* orthorhombic PTaO$_{4}$ (Cmmm), uniaxial strain ∥ [010]: +2%: PBEsol (remark: without LO-TO splitting) ω$_{max}$(Γ) 782 cm-1
* rock-salt CaS (Fm-3m): PBEsol computed minimum direct band gap 3.004 eV [experiment: smallest direct gap 5.34 eV (NaCl structure, 2 K, at X)]
* rhombohedral ordered SnSi$_{1.5}$Ge$_{0.5}$C$_{2}$ (R3m), under 3 GPa: rev-vdW-DF2 average volume per atom 14.4 Å^3/atom
* trigonal ordered Hf$_{0.6}$Zr$_{0.4}$S$_{0.6}$Se$_{1.4}$ (P3m1), (0001) in-plane biaxial strain of +1.5%, no out-of-plane cell relaxation: HSE06@PBE computed minimum direct band gap 2.025 eV
* 4H-SnS$_{2}$ (P6$_{3}$mc): LDA computed minimum direct band gap 1.226 eV [experiment: SnS2 (CdI2 type, P-3m1): smallest direct gap 2.88 eV (single crystal, forbidden direct transitions, optical absorption)]
* orthorhombic CoMgF$_{4}$ (Cmmm): LAK (remark: doubtful: it includes the strain energy of another functional's geometry) formation enthalpy -3.24 eV/atom
* rhombohedral ordered Sc$_{0.8}$Ga$_{0.2}$N (R3m): PET-MAD-S 1.6+D3(BJ) (machine-learned potential) bulk modulus B$_{0}$ 147 GPa
* HfZrMo2N4 (P-6m2): PET-OMat-S (machine-learned potential) average volume per atom 11.0 Å^3/atom
* magnesite (MgCO$_{3}$), (11$\bar{2}$0) in-plane biaxial strain of +1.5%: PBE lattice constant a 4.729 Å, unit-cell parameter c 15.40 Å, mass density 2.848 g cm⁻³, mean NN distance 1.464 Å, minimum distance from Mg to its nearest neighbors 2.126 Å, maximum distance from Mg to its first-shell neighbors 2.166 Å [experiment: unstrained MgCO3 (magnesite, R-3c): a = 4.633, c = 15.013 Å (single crystal, natural crystal), density 3 g/cm³]
* B2 PdAl (Pm$\bar{3}$m), under 10 GPa: revPBE (remark: without LO-TO splitting) ω$_{max}$(Γ) 255 cm-1
* hexagonal Ni$_{2}$In (P6$_{3}$/mmc): PBE (remark: doubtful: the average over energy may be far from the value at the Fermi level itself, and can even change the other way) density of states within about 0.2 eV of the Fermi energy 0.615 states/eV per atom
* orthorhombic Sn$_{2}$PbSi$_{5}$ (Cmm2), in the Sn$_{2}$GeSi$_{5}$ lattice: PBE density of states within about 0.2 eV of the Fermi energy 0.093 states/eV per atom
* orthorhombic ordered Zr$_{0.25}$Hf$_{0.75}$O$_{2}$ (Cmmm): PBE lattice constant a 6.888 Å, b-axis lattice constant 6.895 Å, unit-cell parameter c 6.479 Å, mass density 8.145 g cm⁻³, mean NN distance 2.099 Å, minimum distance from O to its nearest neighbors 2.095 Å
* Ti3NbN4 (R-3m), +3% biaxial strain in the (0001) plane: PBEsol computed E$_{g}$ 0.00 eV
* AuSn (P63/mmc), on the lattice of PtSn: PBEsol (remark: without LO-TO splitting) ω$_{max}$(Γ) 193 cm-1
* rhombohedral ordered Ga$_{0.5}$Al$_{1.5}$O$_{3}$ (R3), uniaxial strain ∥ [11$\bar{2}$0]: -1%: PBEsol (remark: doubtful) hole effective mass m$_{h}$* harmonically averaged over directions 1.691 m_0
* BiVBr$_{6}$, nanosheet: PBEsol largest atomic spin magnetic moment 1.875 μ_B
* trigonal Mo$_{4}$Cr$_{2}$CN (P$\bar{3}$m1): PW91 (remark: doubtful) density of states within about 0.2 eV of the Fermi energy 0.771 states/eV per atom
* hexagonal ZrRuSi (P$\bar{6}$2m), (11$\bar{2}$0) in-plane biaxial strain of +1%: AM05 density of states within about 0.2 eV of the Fermi energy 0.459 states/eV per atom
* hexagonal ordered W$_{0.5}$Mo$_{0.5}$SSe (P$\bar{6}$m2), uniaxial strain ∥ [1$\bar{1}$00]: -1%: PBE+D3(BJ) lattice constant a 3.188 Å, unit-cell parameter c 12.48 Å, mass density 7.541 g cm⁻³, mean NN distance 2.459 Å, minimum distance from S to its nearest neighbors 2.412 Å, maximum distance from S to its first-shell neighbors 2.420 Å
* rhombohedral ordered Mg$_{0.2}$Zn$_{0.8}$O (R3m): MACE-MPA-0+D3(BJ) (machine-learned potential) average volume per atom 12.1 Å^3/atom
* orthorhombic Fe$_{2}$CoPd$_{2}$Ni (Amm2), uniaxial strain ∥ [010]: -1.5%: PBE lattice constant a 3.769 Å, b-axis lattice constant 3.642 Å, unit-cell parameter c 11.21 Å, mass density 9.546 g cm⁻³, mean NN distance 2.569 Å, minimum distance from Fe to its nearest neighbors 2.542 Å
* MoReS4 (P-6m2), at 0.5 GPa: rev-vdW-DF2 density of states within about 0.2 eV of the Fermi energy 0.605 states/eV per atom
* orthorhombic VCu$_{2}$Sn (Ama2): PBE formation enthalpy 0.08 eV/atom
* tetragonal Fe$_{2}$Co$_{3}$Pd$_{3}$ (P$\bar{4}$m2): PET-OMat-S (machine-learned potential) formation enthalpy 0.00 eV/atom
* trigonal Gd$_{2}$O$_{3}$ (P$\bar{3}$m1), in the La$_{2}$O$_{3}$ lattice: MACE-MPA-0 (machine-learned potential) (remark: without LO-TO splitting) ω$_{max}$(Γ) 406 cm-1 [experiment: unstrained Gd2O3 (Ia-3): highest zone-centre phonon 569 cm⁻¹ (powder, Raman)]
* Ag: PBE bulk modulus B$_{0}$ 91 GPa [experiment: bulk modulus 100.7 GPa (fcc)]
* cubic FeAl (Pm$\bar{3}$m): WC density of states within about 0.2 eV of the Fermi energy 1.062 states/eV per atom, ⟨v$_{F}$⟩ 3.203 10⁵ m/s, electron spin polarization in an energy window around E$_{F}$ -74.72 %, largest atomic spin magnetic moment 0.726 μ_B [experiment: ordered moment 0 μB (for Fe)]
* trigonal BAlAsSb (P3m1): AM05 density of states within about 0.2 eV of the Fermi energy 0.236 states/eV per atom, ⟨v$_{F}$⟩ 5.547 10⁵ m/s
* HfWO5 (Pm), +1.5% biaxial strain in the (100) plane: PBE (remark: doubtful: the gap is so narrow that the bands may be crossed or inverted) computed minimum direct band gap 0.230 eV
* tetragonal ordered KSn$_{0.5}$Ge$_{0.5}$Cl$_{3}$ (P4/mmm), under 2 GPa: PBEsol average volume per atom 28.4 Å^3/atom
* alpha-AlF3 (R-3c): r2SCAN electron effective mass m* 0.55 m_0